## orthorhombic MgV2O4 (space group Cmcm)
DFT-HSE06 results
maximum local spin moment: 1.844 Bohr magnetons
experimental value: MgV2O4 (tetragonally distorted spinel, I-4m2): ordered moment = 0.47 μB (for V, neutron diffraction)

## tetragonal V5IrSi2 (space group P-4m2)
TM results
electronic DOS in a window of about ±0.2 eV centered on the Fermi energy: 0.651 states/eV per atom

## triclinic C5H6N2O5 (space group P-1)
rVV10 results
remark: doubtful
conduction-band effective mass: 6.21 m_e

## rock-salt neptunium monosulfide
HSE12s results
theoretical VBM–CBM gap: 0.0 eV

## cubic VReFe4 (space group F-43m), -2% biaxial strain in the (001) plane
DFT (LDA) results
electronic DOS in a window of about ±0.2 eV centered on the Fermi energy: 1.325 states/eV per atom
DOS spin polarization near EF: 22.46 %
maximum local spin moment: 0.764 Bohr magnetons
magnetocrystalline anisotropy energy (positive for an easy axis): -0.019 meV atom⁻¹
magnetocrystalline anisotropy energy per unit volume (positive values favor an easy axis): -0.284 MJ/m³
orbital moment m_orb of the most strongly magnetic element: 0.020 Bohr magnetons

## cubic MnGa4 (space group Im-3m), +3% shear strain between [110] and [001]
v2-sregTM results
remark: not the ground state
electronic DOS in a window of about ±0.2 eV centered on the Fermi energy: 0.309 states/eV per atom
DOS spin polarization near EF: 56.37 %
maximum local spin moment: 0.894 Bohr magnetons
experimental value: MnGa4 (Im-3m): ordered moment = 0.8 μB (for Mn, at 1.5 K, by neutron powder diffraction, on a polycrystal)

## Rh5GaP (space group P4/mmm)
DFT-PBEsol results
remark: without LO-TO splitting
top zone-centre optical mode: 361 1/cm

## hexagonal Ti6Ge2Pt (space group P-62m)
PET-MAD-S 1.6 (machine-learned potential) results
GH: 62.74 GPa
aggregate Young's modulus Y (VRH): 162.2 GPa
C11: 219.8 GPa
C12: 88.72 GPa
C13: 103.5 GPa
C33: 155.3 GPa

## tetragonal RbGeTe2 (space group I4/mcm)
DFT-HSE06 results
electronic DOS in a window of about ±0.2 eV centered on the Fermi energy: 0.240 states/eV per atom

## rhombohedral Ga4AlN2As3 (space group R3m)
PET-MAD-S 1.6 (machine-learned potential) results
bulk modulus: 95 GPa

## orthorhombic MgCdHg2Te4 (space group Pmm2)
SCAN+rVV10 results
harmonic mean of the directional hole effective masses: 0.097 m_e

## Nb3S2 (space group I4/mmm)
GFN1-xTB (tight binding) results
remark: doubtful: it relaxed to a cell whose proportions differ from the given one's by over 8%
mean atomic volume: 16 Å^3/atom